Computed values

Compound & Symmetry & System & Theory & Cell volume per atom [Å³/atom] & measured \\
\hline
CoGe$_{2}$Ni$_{3}$Si$_{2}$ & No. 6 & +1.5% [001] uniaxial strain & DFT (PBEsol) & 12.4 & - \\
ScAlN2 & P3m1 & +2.4% uniaxial strain along [11-20] & PET-OMAD-S+D3(BJ) (machine-learned potential) & 12.0 & - \\
rock-salt ClNa & No. 225 & - & PET-MAD-S 1.6 (machine-learned potential) & 22.0 & volume = 22.43 Å³/atom (diffraction) \\
PdNiSi2 & Pmc21 & -3% biaxial strain in the (100) plane & PET-OMat-S (machine-learned potential) & 13.4 & - \\
C$_{2}$CrTa & No. 166 & magnetic moments reversed on every other (10$\bar{1}$1) plane & DFT (PBE) & 10.1 & - \\
LaNaO$_{6}$Zr$_{2}$ & No. 225 & - & DFT (PBEsol) & 13.9 & - \\
O$_{6}$Sc$_{2}$SrTi & No. 155 & - & DFT-LDA & 12.0 & - \\
HgB2TiO6 & R-3 & - & MACE-MPA-0 (machine-learned potential) & 10.9 & - \\
In$_{4}$N$_{3}$P & No. 156 & - & DFT (PBEsol) & 17.6 & - \\
Cd4SSeTe2 & Pm & - & MACE-MPA-0 (machine-learned potential) & 32.1 & - \\
AlAsInN & No. 25 & - & DFT (PBEsol) & 18.2 & - \\
La$_{3}$O$_{6}$Y & No. 8 & - & DFT (PBEsol) & 15.3 & - \\
CNNb$_{2}$ & No. 12 & +1.5% [100] uniaxial strain & PET-MAD-S 1.6 (machine-learned potential) & 11.3 & - \\
S$_{2}$SeTe$_{3}$Zn$_{6}$ & No. 157 & biaxially strained by +1.6% in the (0001) plane & PBEsol+D3 & 24.4 & - \\
ordered CdS$_{0.5}$Se$_{0.5}$ & No. 115 & - & AM05 & 26.3 & - \\
SiO2 & Pna21 & +0.8% uniaxial strain along [001] & DFT (PBEsol) & 15.2 & unstrained SiO2 (P3121): volume = 12.58 Å³/atom (diffraction) \\
HfO$_{8}$V$_{3}$ & No. 6 & - & PET-OMat-S (machine-learned potential) & 17.6 & - \\
Al$_{2}$As$_{3}$GaIn$_{3}$P$_{3}$ & No. 8 & -1% [001] uniaxial strain & DFT (PBE) & 25.0 & - \\
hexagonal close-packed Ru & - & - & DFT (PBEsol) & 13.3 & volume = 13.55 Å³/atom (diffraction) \\
BrCdI$_{2}$K & No. 123 & - & DFT (PBEsol) & 37.3 & - \\
ordered CdS$_{0.75}$Se$_{0.25}$ & No. 38 & +3% [010] uniaxial strain & PET-OMat-S (machine-learned potential) & 27.3 & - \\
CaO$_{6}$SrTi$_{2}$ & No. 121 & biaxially strained by +1.6% in the (001) plane & DFT (PBEsol) & 11.7 & - \\
Na2In2GeS6 & Cc & -0.8% uniaxial strain along [001] & PET-MAD-S 1.6 (machine-learned potential) & 25.5 & unstrained Na2In2GeS6 (Cc): volume = 25.07 Å³/atom (293 K, diffraction) \\
Bi$_{2}$S$_{3}$ & No. 166 & - & PBE+D3(BJ) & 25.5 & Bi2S3 (Pnma): volume = 24.91 Å³/atom (diffraction) \\
IrO$_{3}$Ti & No. 161 & - & PET-OMat-S (machine-learned potential) & 11.0 & - \\
Cs$_{2}$GeI$_{6}$Sr & No. 123 & P = 1.5 GPa & PET-OMat-S+D3(BJ) (machine-learned potential) & 43.4 & - \\
1T-SSeSn & - & +3.6% [11$\bar{2}$0] uniaxial strain & PBE+D3(BJ) & 24.3 & - \\
CSi & No. 25 & biaxially strained by -1.2% in the (010) plane & DFT (PBE) & 10.5 & unstrained CSi (R3m): volume = 10.36 Å³/atom (diffraction) \\
GeNi$_{2}$Si$_{3}$Ti$_{2}$ & No. 6 & biaxially strained by +2% in the (001) plane & DFT-LDA & 13.5 & - \\
Au$_{2}$CuSn$_{3}$ & No. 8 & biaxially strained by -2% in the (010) plane & PET-OMat-S (machine-learned potential) & 22.0 & - \\
GaInPSb & No. 25 & biaxially strained by +2.4% in the (100) plane & r2SCAN meta-GGA & 28.1 & - \\
AgNaS & No. 62 & P = 8 GPa & DFT (PBE) & 17.3 & - \\